Calculated properties

ordered AlAs0.75P0.25 in P-43m, #215; LAK; m_h* (harmonic average over directions): 0.306 mₑ; highest Γ-point phonon frequency of the simulation cell: 403.7 1/cm; ΔE_mix vs. F-43m AlAs and F-43m AlP: 7.540 meV atom⁻¹
ordered Ge0.5Si0.5O2 in C2221, #20; vdW-DF2; volume per atom: 14.3 Å³ per atom
TaSeS in P3m1, #156; PBE+D3(BJ); density: 8.179 g cm⁻³; mean distance to the closest neighbouring atom: 2.510 Å; mean interatomic distance between selenium and its 3 nearest neighbouring atoms: 2.594 Å; mean interatomic distance between sulfur and its 3 nearest neighbouring atoms: 2.469 Å
orthorhombic caesium aluminium hydride, Co substituting for Al (Co(Al)), 1/4 substitution; PET-OMat-S+D3(BJ) (machine-learned potential); substitutional energy: 0.46 eV
Ni-Cu compound Ni2Cu5 in C2/m, #12, (001)-oriented surface, 14.9-Å-thick slab; PBEsol; vacuum work function: 4.78 eV
BiSb3Se6 in Cm, #8, two-dimensional (2D) nanosheet, 2-layer; HSE06@PBE; valence band maximum below the vacuum level: 5.54 eV
strontium zirconium trioxide in Pnma, #62; r2SCAN; volume per atom: 13.9 Å³ per atom [measured: volume = 13.79 Å³/atom (diffraction)]
CaWO4 in I41/a, (001) surface, 5.8 Å film; SCAN; electron affinity (EA): 3.26 eV